DFT results

When MoS3SeW (space group P3m1) is calculated with PBE+D3(BJ), the cell volume per atom is 17.9 Å³ per atom.

We ran GFN1-xTB (tight binding) on GaAlAs2 (space group P3m1) and found that its cell volume per atom is 22.8 Å³ per atom.

We ran PET-OMat-S (machine-learned potential) on MoN8Nb7 (space group Pmm2) (+1.6% biaxial strain in the (010) plane) and found that its cell volume per atom is 11.0 Å³ per atom.

We ran GGA-PBE on BrISr (space group P4/nmm) and found that its cell volume per atom is 39.1 Å³ per atom.

Experimentally, AgNbO3 (Pbcm) has a volume of 12.15 Å³/atom (292 K, diffraction). When AgNbO3 (space group Cmcm) is calculated with GGA-PBEsol, the cell volume per atom is 11.9 Å³ per atom.

When NbO4Sc (space group P-4m2) is calculated with GGA-PBEsol, the cell volume per atom is 10.4 Å³ per atom.

When BiSbV3 (space group R-3m) (+0.5% biaxial strain in the (0001) plane) is calculated with r²SCAN, the cell volume per atom is 18.4 Å³ per atom.

Measurements on GaP (F-43m) find a volume of 20.24 Å³/atom (diffraction). We ran PET-OMat-S (machine-learned potential) on zinc-blende GaP (space group F-43m) and found that its cell volume per atom is 20.9 Å³ per atom.

When TaRuO4 (space group P21/c) is calculated with GGA-PBEsol (remark: doubtful), the cell volume per atom is 10.0 Å³ per atom.

When ScSiZn (space group P-6m2) is calculated with GGA-PBEsol, the cell volume per atom is 15.9 Å³ per atom.

We ran GGA-PBE on HfO4W (space group P2_1) (+2.4% uniaxial strain along [100]) and found that its cell volume per atom is 11.2 Å³ per atom.

When AsBrNaY (space group R3m) (+1% biaxial strain in the (0001) plane) is calculated with GGA-PBE, the cell volume per atom is 28.4 Å³ per atom.

When AlN8Sc6Y (space group C2/m) (-0.8% uniaxial strain along [001]) is calculated with GGA-PBE, the cell volume per atom is 11.6 Å³ per atom.

When BCMnNb (space group Pnma) is calculated with GGA-PBE, the cell volume per atom is 9.5 Å³ per atom.

As measured, Cu (Fm-3m) has a volume of 11.81 Å³/atom (diffraction). We ran GGA-PBEsol on Cu and found that its cell volume per atom is 11.3 Å³ per atom.

We ran SevenNet-l3i5+D3(BJ) (machine-learned potential) on HgPbS5Zn3 (space group R3m) and found that its cell volume per atom is 23.1 Å³ per atom.

When Ga4Na9 (space group Cmcm) is calculated with r²SCAN, the cell volume per atom is 25.8 Å³ per atom.

We ran SevenNet-0 (machine-learned potential) on Al2Ge3N8Zn3 (space group Cmm2) (at 2.5 GPa) and found that its cell volume per atom is 11.6 Å³ per atom.

We ran MACE-MPA-0 (machine-learned potential) on O9Pb3SnTi2 (space group P4mm) and found that its cell volume per atom is 14.6 Å³ per atom.

When GaInO4Zn (space group R3m) (+2% biaxial strain in the (0001) plane) is calculated with CHGNet 0.3.0 (machine-learned potential), the cell volume per atom is 12.4 Å³ per atom.

Experimentally, InN (P63mc) has a volume of 15.39 Å³/atom (diffraction). We ran r2SCAN+rVV10 on InN and found that its cell volume per atom is 15.5 Å³ per atom.

When CdO4Se (space group Cmcm) is calculated with PBE+U, the cell volume per atom is 14.6 Å³ per atom.

We ran GGA-PBEsol on AuGdSn (space group F-43m) and found that its cell volume per atom is 24.9 Å³ per atom.

When Co2Fe2Mn (space group Imm2) (-2% uniaxial strain along [100]) is calculated with MEAM (force field), the cell volume per atom is 11.6 Å³ per atom.